First-principles data

Task: estimate the DFT (PBE) result for cubic AlGa$_3$Sb$_4$ (aluminum gallium antimonide) in P$\bar{4}$3m, #215.
Answer: Hill shear modulus 28.83 GPa, Hill-averaged Young's modulus 71.78 GPa and excess enthalpy over a mechanical mixture of F$\bar{4}$3m GaSb and F$\bar{4}$3m AlSb 2.765 meV atom⁻¹

Q: What does DFT (PBEsol) give for the ilmenite-type TiZnO$_3$(0001) surface in R$\bar{3}$, #148 (13.8 Å film)?
A: The ⟨d$_{NN}$⟩ is 1.895 Å, the film thickness t from the outermost nuclear positions is 11.84 Å and the shortest interatomic distance is 1.857 Å.

Task: estimate the WC result for the trigonal AlBN$_2$(11$\bar{2}$0) surface in P3m1, #156 (8.6 Å film) (remark: doubtful: it includes the strain energy of another functional's geometry).
Answer: surface energy γ 1.01 J m-2

Task: estimate the MACE-MPA-0 (machine-learned potential) result for Na2Ga2SiGe3O12 in P1.
Answer: formation energy from the elements -2.09 eV/atom

Q: What does DFT (r2SCAN) give for hexagonal TaNbN$_2$ (tantalum niobium nitride) in P$\bar{6}$m2, #187 (remark: doubtful)?
A: The D(E) averaged from about 0.2 eV below to about 0.2 eV above E$_F$ is 0.046 states/eV per atom.

Task: estimate the DFT-LDA result for a neutral Ta-on-Nb antisite in Ta2NbC3 in P-3m1 (24-atom cell).
Answer: D(E) averaged from about 0.4 eV below to about 0.4 eV above E$_F$ 0.308 states/eV per atom

Task: estimate the PBE+rVV10L result for a nanosheet of In$_2$SbI (remark: doubtful).
Answer: E$_{vac}$ − E$_{VBM}$ 4.74 eV

Q: What does hybrid DFT (HSE06) give for Sn2GeSi in R3m?
A: The calculated direct band gap is 0.527 eV.

Q: What does DFT (PBE) give for the rhombohedral SnPbSTe(11$\bar{2}$0) surface in R3m, #160 (6.6 Å film)?
A: The surface energy γ is 0.33 J m-2.

Task: estimate the DFT (PBEsol) result for the tetragonal ZnLiPS$_4$(1 0 0) surface in I$\bar{4}$, #82 (11.4 Å film).
Answer: calculated band gap 2.55 eV
As measured, bulk ZnLiPS4 (I-4) has a band gap of 3.38 eV (powder, optical gap).

Task: estimate the WC result for the orthorhombic Co-Ni-Cu compound CoNi$_2$Cu(1 1 0) surface in Pmm2, #25 (6.0 Å film).
Answer: E$_{vac}$ − E$_F$ 5.08 eV

Q: What does DFT-LDA give for a (11$\bar{2}$0) slab of trigonal Ga$_2$AlAs$_3$ (gallium aluminum arsenide) in P3m1, #156 (10.1 Å film) (remark: doubtful: it includes the strain energy of another functional's geometry)?
A: The surface energy γ is 0.85 J m-2.